Computed values

When a 2D form of BiAgCl4 (uniaxial strain ε_xx = +4%, x ∥ shortest lattice vector) is calculated with PBE (remark: doubtful), the electron effective mass m* is 0.63 m_e.
We ran PBE on titanium orthosilicate [F-43m] and found that its mean atomic volume is 21.1 Å^3/atom.
We ran MACE-MPA-0 (machine-learned potential) on CoCu2 [I4/mmm] (+2% biaxial strain in the (110) plane) and found that its mean atomic volume is 11.7 Å^3/atom.
We ran rSCAN on a 2D form of InBi2SbTe6 (+2% in-plane biaxial strain) (remark: doubtful) and found that its E_vac − E_VBM is 5.48 eV.
When HfMg4SiO8 [C2/m] is calculated with PBE, the shear modulus (VRH average) is 76.18 GPa, the Young's modulus E in the Hill approximation is 194.6 GPa, the Poisson's ratio (Hill) is 0.278, the polycrystalline P-wave velocity is 7.274 km/s, the S-wave velocity of the polycrystalline material is 4.037 km/s and the Debye characteristic temperature from elastic data is 602.7 K.
When rutile magnesium fluoride (at a pressure of 5 GPa) is calculated with GW (G0W0 from PBE), the computed band gap is 11.78 eV. In experiments on MgF2 (P42/mnm) at ambient pressure, the band gap is 12.2 eV.
We ran r2SCAN on hcp Fe [P63/mmc] (remark: doubtful) and found that its computed band gap is 0.00 eV. In experiments on Fe (phase not stated), the band gap is 0 eV (a metal, no gap).
When SiGeO4 [Cmmm] is calculated with GW (G0W0 from PBE), the computed band gap is 5.37 eV.
When zinc-blende gallium nitride [F-43m] is calculated with r2SCAN+D3(BJ), the m_h* (harmonic average over directions) is 0.365 m_e. In experiments on GaN (wurtzite, P63mc), the hole mass is 0.8 m_e.
When InGa3Se4 [P3m1] (-0.5% biaxial strain in the (0001) plane) is calculated with PBEsol+D3, the mean atomic volume is 24.5 Å^3/atom.
When W5Nb [Cmmm] is calculated with PBE, the lowest q = 0 optical phonon frequency ν_opt (minus sign if imaginary) is 61.93 1/cm.
When a 2D form of ZrHfSe4 (+2.4% in-plane biaxial strain) is calculated with PET-OMat-S (machine-learned potential), the strain energy is 10.73 meV/atom and the mean in-plane stress (σ_xx + σ_yy)/2 (negative in compression) is 1.643 N/m.
When Zn5MgO6 [P3m1] is calculated with LDA, the cell parameter a is 3.208 Å, the unit-cell edge length c is 15.42 Å, the ρ is 5.405 g/cm^3 and the nearest-neighbor distance averaged over all atoms is 1.950 Å.
When 21R-silicon carbide (biaxial ε_∥ = +3.6%, (0001) plane) is calculated with PBE, the lattice strain Δd/d_0 of the (0001) planes is -0.629 %.
We ran SCAN on barium disilicide [P6/mmm] and found that its mean density of states in a window of roughly ±0.2 eV centred on E_F is 0.569 states/eV per atom and its avg. Fermi velocity v_F is 5.904 10⁵ m/s.
When MgCuRbF4 [P4/mmm] is calculated with SevenNet-0 (machine-learned potential), the ΔE_f is -2.40 eV per atom.
We ran HSE06@PBE on Ge2As2Te5 [P-3m1] (uniaxial [11-20] strain of +1%) (remark: doubtful: the step to a band edge, which was taken from another method's bands, may not hold here) and found that its computed min. direct gap is 0.558 eV.
We ran PET-OMat-S+D3(BJ) (machine-learned potential) on NbTaLi2O6 [R3] (uniaxial [0001] strain of +0.8%) and found that its mean atomic volume is 10.7 Å^3/atom.
We ran PET-MAD-S 1.6 (machine-learned potential) on Nb4CN3 [P-3m1] (-2.4% biaxial strain in the (11-20) plane) and found that its mean atomic volume is 10.5 Å^3/atom.
We ran PBE on SnSi11 [Cm] (-2.25% axial strain along [001] at fixed cross-section) and found that its nearest-neighbor distance averaged over all atoms is 2.357 Å, its shortest center-to-vertex distance in the Si coordination polyhedron is 2.325 Å and its longest Si bond length in the first coordination shell is 2.547 Å.
We ran PET-OMat-S (machine-learned potential) on CoFeSi4 [R-3m] and found that its shear modulus (VRH average) is 61.86 GPa, its Young's modulus E in the Hill approximation is 160.3 GPa, its elastic stiffness coefficient c11 is 223.5 GPa, its elastic stiffness coefficient c12 is 89.52 GPa, its elastic stiffness coefficient c13 is 77.46 GPa and its elastic stiffness coefficient c33 is 241.1 GPa.
When TiSnBa2O6 [Amm2] is calculated with r2SCAN, the ΔE_f is -2.95 eV per atom.
We ran PET-OMAD-S (machine-learned potential) on Al6Zr3Hf3C10 [P-3m1] (-3% axial strain along [0001] at fixed cross-section) and found that its strain energy is 12.43 meV/atom and its uniaxial stress σ (positive in tension) is -11.57 GPa.
We ran PET-OMat-S (machine-learned potential) on Sn2Pd4Au3 [P-3m1] and found that its elastic stiffness coefficient c11 is 87.74 GPa, its elastic stiffness coefficient c12 is 92.64 GPa, its elastic stiffness coefficient c13 is 78.16 GPa, its elastic stiffness coefficient c33 is 140.9 GPa and its elastic stiffness coefficient c44 is 36.28 GPa.
When layered LiCoO2 [R-3m] (-1% biaxial strain in the (11-20) plane) is calculated with GLLB-SC, the electron effective mass m* is 1.77 m_e.
We ran PBE on Ga2InN3 [R3] and found that its electron effective mass m* is 0.08 m_e.
When PtCu2Co2 [R3m] is calculated with PET-OMat-S (machine-learned potential), the lowest q = 0 optical phonon frequency ν_opt (minus sign if imaginary) is 58.67 1/cm.
We ran PBEsol on hcp aluminum [P63/mmc] and found that its mean atomic volume is 16.4 Å^3/atom. When Al (Fm-3m) is measured, the volume is 16.41 Å³/atom (diffraction).
We ran MACE-MPA-0 (machine-learned potential) on Cd3HgS3Se [P3m1] and found that its ΔE_f is -0.51 eV per atom.
We ran PBE+U on NiCrSr3O6 [R-3c] and found that its ΔE_f is -2.53 eV per atom.
We ran GW (G0W0 from PBE) on phosphorus triiodide [P63] and found that its computed min. direct gap is 3.255 eV.
When AlNi2Ga [Fm-3m] is calculated with PBE, the lowest q = 0 optical phonon frequency ν_opt (minus sign if imaginary) is 150.2 1/cm.